Computed values

Rb2AgHoF6 (P4/mcc) was studied in DFT-PBEsol, where its largest spin moment on one atom equals 3.814 μB and its energy relative to the I4/m order equals 26.04 meV/atom. the Hf-Fe-Co compound HfFe₄Co (F-43m, no. 216) was studied in DFT-PBEsol, where its bulk modulus equals 184 GPa. Within hybrid DFT (HSE06), the Ni-Mo compound NiMo₅ (Cmmm, no. 65) is found to have a lowest optical phonon at the zone centre (negative if imaginary) of 47.81 cm⁻¹. Within MACE-MPA-0 (machine-learned potential), the calcium magnesium selenide Ca₄MgSe₅ (R-3m, no. 166) is found to have an elastic constant C44 of 36.08 GPa, a Poisson's ratio (Hill average) of 0.240, a longitudinal speed of sound in a polycrystal of 5.017 km/s, a transverse speed of sound in a polycrystal of 2.934 km/s and an elastic Debye temperature of 329.4 K. the Rh-Co-Ni compound Rh₂Co₈Ni (C2/m, no. 12) was studied in SOGGA11, where its magnetic moment equals 1.37 μB/atom. Within r2SCAN+D3(BJ), CNH₆F (R3m, no. 160) is found to have an electron effective mass of 0.96 m_e. PtCu4In (P-6m2) (on the lattice of PtNi4In) was studied in DFT-PBEsol, where its mean distance to the nearest neighbour equals 2.438 Å and its mean distance from the Cu site to its first shell of neighbours equals 2.661 Å. the Ti-Tc-Ni-Al compound TiTcNiAl (F-43m, no. 216) (with the lattice vectors of TiTcPtAl) was studied in mTASK, where its density of states within about 0.2 eV of the Fermi level equals 0.111 states/eV per atom and its largest spin moment on one atom equals 0.246 μB. Within DFT (r2SCAN), HgZn3S2Te2 (R3m) is found to have a density of 5.852 g/cm³, a mean distance to the nearest neighbour of 2.466 Å, a lattice constant a of 4.134 Å and a mean distance from the Hg site to its 4 nearest neighbours of 2.764 Å. YGeTaO₆ (P-31m, no. 162) was studied in hybrid DFT (HSE06), where its density equals 6.614 g/cm³, its mean distance to the nearest neighbour equals 1.971 Å, its lattice constant a equals 5.105 Å and its lattice constant c equals 9.754 Å. CdAsP (C2, no. 5) was studied in HSEsol, where its density of states within about 0.2 eV of the Fermi level equals 0.236 states/eV per atom. Within SCAN+rVV10, MnP-type palladium monosilicide is found to have a density of states within about 0.2 eV of the Fermi level of 0.216 states/eV per atom. tetragonal PbTiO3 (P4mm) (+1.5% shear strain between [110] and [001]) was studied in HISS, where its theoretical smallest direct gap equals 4.474 eV and its hole mass (harmonic mean over directions) equals 0.545 m_e. Within GAM, GeAs₂S₂Te₂ (Pmm2, no. 25) (P = 0.5 GPa) (remark: doubtful) is found to have a density of states within about 0.4 eV of the Fermi level of 0.343 states/eV per atom. Within GFN1-xTB (tight binding), Ir8Ni (I4/mmm) is found to have a bulk modulus of 167 GPa. Sn3Ge2SiN8 (R3m) (+0.5% uniaxial strain along [1-100]) was studied in hybrid DFT (HSE06), where its theoretical band gap equals 2.01 eV. Hf3SiC (Cmcm) was studied in DFT (r2SCAN), where its volume equals 16.3 Å³/atom. Ba3ScAl2O9 (P-3m1) was studied in CHGNet 0.3.0 (machine-learned potential), where its volume equals 13.4 Å³/atom. SnWS3Se (C2/m) was studied in rev-vdW-DF2, where its volume equals 21.7 Å³/atom. Within TM, BaPbPCl (R3m, no. 160) is found to have a formation energy of -1.25 eV/atom. Within SevenNet-0 (machine-learned potential), Cu₃Pd₃In₂SnSb (Pm, no. 6) is found to have a volume of 18.4 Å³/atom. Within OFR2, the barium aluminum iron oxide Ba₂Al₃FeO₈ (P3, no. 143) is found to have a largest spin moment on one atom of 3.845 μB. A15 V3Pt (Pm-3n) (-1% biaxial strain in the (001) plane) was studied in DFT (r2SCAN), where its density of states within about 0.2 eV of the Fermi level equals 1.347 states/eV per atom, its energy relative to the unstrained cell equals 4.223 meV/atom and its mean in-plane stress, positive in tension equals -5.037 GPa. the copper aluminum fluoride CuAlF₆ (P-3, no. 147) (-0.8% (0001) biaxial strain) was studied in hybrid DFT (HSE06) (remark: doubtful), where its magnetic moment equals 0.08 μB/atom. ordered Mg₀.₂₅Zn₀.₇₅Te (P-43m, no. 215) was studied in BLYP, where its theoretical band gap equals 1.40 eV. As measured, Mg0.25Zn0.75Te (alloy, F-43m) has a band gap of 2.4 eV (UV-vis-NIR transmittance). ordered In₀.₅Ga₀.₅Te (P3m1, no. 156) was studied in r2SCAN+D3(BJ), where its volume equals 33.1 Å³/atom. Within hybrid DFT (HSE06), ordered Lu₄FeIn₀.₅Ga₂.₅ (I4/mmm, no. 139) is found to have a density of states within about 0.4 eV of the Fermi level of 0.289 states/eV per atom. C₂H₉N₄O₄As (Cc, no. 9) was studied in HSE06+D3(BJ), where its theoretical band gap equals 6.48 eV. Ta3W5 (R32) was studied in EAM (force field), where its volume equals 17.3 Å³/atom. Within DFT-PBEsol, the Ni-Al compound Ni₃Al₅ (C2/m, no. 12) (-3% (001) biaxial strain) is found to have a volume of 12.7 Å³/atom. Within DFT-PBEsol, Y3AlO6 (R3) (at 9 GPa) is found to have a volume of 11.8 Å³/atom. the lanthanum lutetium scandium oxide La₃LuSc₂O₉ (P3m1, no. 156) (-2% (0001) biaxial strain) was studied in hybrid DFT (HSE06), where its lattice constant a equals 3.640 Å, its lattice constant c equals 18.00 Å, its density equals 6.639 g/cm³, its mean distance to the nearest neighbour equals 2.245 Å, its shortest distance from Sc to its first shell of neighbours equals 2.038 Å and its longest distance from Sc to its first shell of neighbours equals 2.474 Å.